{"formula": "KIrSe2", "sg": "P-3m1, trigonal", "xc": "GAM", "volume per atom [Å³/atom]": 24.3}
{"formula": "ordered Hf0.5Ti1.5N", "sg": "P4mm, tetragonal", "case": "+1.5% [001] uniaxial strain", "xc": "r²SCAN+SOC", "volume per atom [Å³/atom]": 13.1}
{"formula": "PbGe3Te4", "sg": "Cm, monoclinic", "xc": "HSE06 hybrid DFT", "volume per atom [Å³/atom]": 29.6}
{"formula": "C10H20MgO12", "sg": "P-1, triclinic", "case": "P = 1.5 GPa", "xc": "r²SCAN+D3(BJ)", "volume per atom [Å³/atom]": 7.8, "lab value": "C10H20MgO12 (P-1) at ambient pressure: volume = 8.84 Å³/atom (296 K, diffraction)"}
{"formula": "AgCu4NiSn2", "sg": "Pm", "case": "+1% biaxial strain in the (010) plane", "xc": "DFT (PBEsol)", "volume per atom [Å³/atom]": 14.5}
{"formula": "FePt6Hg", "sg": "P4/mmm", "xc": "DFT (PBEsol)", "volume per atom [Å³/atom]": 15.2}
{"formula": "ordered PbZn2S0.5Se2.5", "sg": "P3m1, trigonal", "xc": "HSE06 hybrid DFT", "volume per atom [Å³/atom]": 26.8}
{"formula": "Li2MgCl4", "sg": "Cmmm", "xc": "TM", "volume per atom [Å³/atom]": 18.6}
{"formula": "Ni2CoTaO6", "sg": "R3, rhombohedral", "xc": "r2SCAN meta-GGA", "volume per atom [Å³/atom]": 10.2}
{"formula": "TiMo2S8", "sg": "P-3m1", "xc": "HSE06+D3(BJ)", "volume per atom [Å³/atom]": 21.9}
{"formula": "Ti6PdSn", "sg": "P-3, trigonal", "xc": "r2SCAN meta-GGA", "volume per atom [Å³/atom]": 16.9}
{"formula": "C18H14N2O2S2", "sg": "P21/c, monoclinic", "xc": "r²SCAN+D3(BJ)", "volume per atom [Å³/atom]": 9.7, "lab value": "volume = 10.31 Å³/atom (296 K, diffraction)"}
{"formula": "Ta5WCo4", "sg": "P4/mmm, tetragonal", "xc": "HSE06 hybrid DFT", "remark": "doubtful: a missing or small moment may come from starting with too little spin, or none", "volume per atom [Å³/atom]": 14.5}
{"formula": "Hf3Ge2", "sg": "P4/mbm, tetragonal", "case": "-3.6% equibiaxial strain in (001)", "xc": "HSE06 hybrid DFT", "volume per atom [Å³/atom]": 18.0}
{"formula": "C14H14N4O6", "sg": "P-1", "case": "at 1.5 GPa", "xc": "HSE06+D3(BJ)", "volume per atom [Å³/atom]": 8.3, "lab value": "C14H14N4O6 (P-1) at ambient pressure: volume = 9.58 Å³/atom (150 K, diffraction)"}
{"formula": "InSH", "sg": "P-6m2", "xc": "DFT (PBEsol)", "volume per atom [Å³/atom]": 14.3}